Simulation summary

Crystal; Symmetry; Case; Functional; Result; experimental value
CdTe; -; +2% biaxial strain in the (001) plane; PET-OMAD-S (machine-learned potential); "lowest Γ-point phonon frequency excluding acoustic modes (imaginary reported as negative) 138.4 cm⁻¹; average lattice thermal conductivity at 300 K 6.434 W/mK; lattice thermal conductivity perpendicular to the c axis at 300 K 6.517 W/mK; κL along the c axis at 300 K 6.269 W/mK; lattice thermal conductivity (κxx + κyy + κzz)/3 at 300 K with one isotope per element 6.572 W/mK"; unstrained CdTe (F-43m): thermal conductivity = 0.06 W/(cm K) (300 K), thermal conductivity = 6.3 W/(m K), thermal conductivity = 5.28 W/(m K) (295 K, photopyroelectric diffusivity and effusivity)
Ta; Im-3m; +0.75% biaxial strain in the (001) plane; PBEsol; "density 16.91 g/cm3; mean nearest-neighbour distance 2.848 angstrom; shortest bond length from Ta to its first coordination sphere 2.848 angstrom; longest center-to-vertex distance in the Ta coordination polyhedron 2.848 angstrom; out-of-plane strain normal to (001) -0.894 %"; unstrained Ta (Im-3m): density = 16.6 g/cm³ (bulk)
B2 MoTa; -; -; PBEsol; "density 14.07 g/cm3; mean nearest-neighbour distance 2.769 angstrom; average distance between Mo and its 8 nearest neighbours 2.769 angstrom; average distance between Ta and its 8 nearest neighbours 2.769 angstrom"; -
rutile MgF2; #136; -1% uniaxial strain along [001]; HSE06; theoretical smallest direct gap 9.382 eV; unstrained MgF2 (P42/mnm): band gap = 12.0 eV